Computed values

DFT-r2SCAN predicts that tetragonal AlHfY [P4/nmm, no. 129] has an average Bader charge of Y of 1.50 e, an average Bader charge of Hf of 0.30 e and an average Bader charge of Al of -1.80 e.

DFT-HSE06 gives Pb3GeO5 [P21] a calculated E<sub>g</sub> of 3.31 eV.

DFT-r2SCAN gives monoclinic ZnPt<sub>6</sub>Ba<sub>2</sub>Ge [C2/m, no. 12] a plasma frequency of 2.61 eV, a Fermi velocity v<sub>F</sub> (rms) of 5.13 ×10⁵ m/s, a product of resistivity and mean free path of 39.0 ×10⁻¹⁶ Ω m², a minimum plasma frequency of 1.91 eV, a Drude plasma energy (maximum over directions) of 3.25 eV and a product of resistivity and electron mean free path along the most favourable axis of 27.9 ×10⁻¹⁶ Ω m².

r2SCAN+rVV10 shifted to the HSE06 gap predicts that wurtzite indium phosphide [P6<sub>3</sub>mc, no. 186] has a refractive index for 589 nm light polarised normal to the c axis of 3.30 and a c-axis refractive index at 589 nm of 3.37. In experiments on InP (F-43m), the refractive index is 3.327 (at 1000 nm) and the refractive index is 3.17 (at 1500 nm).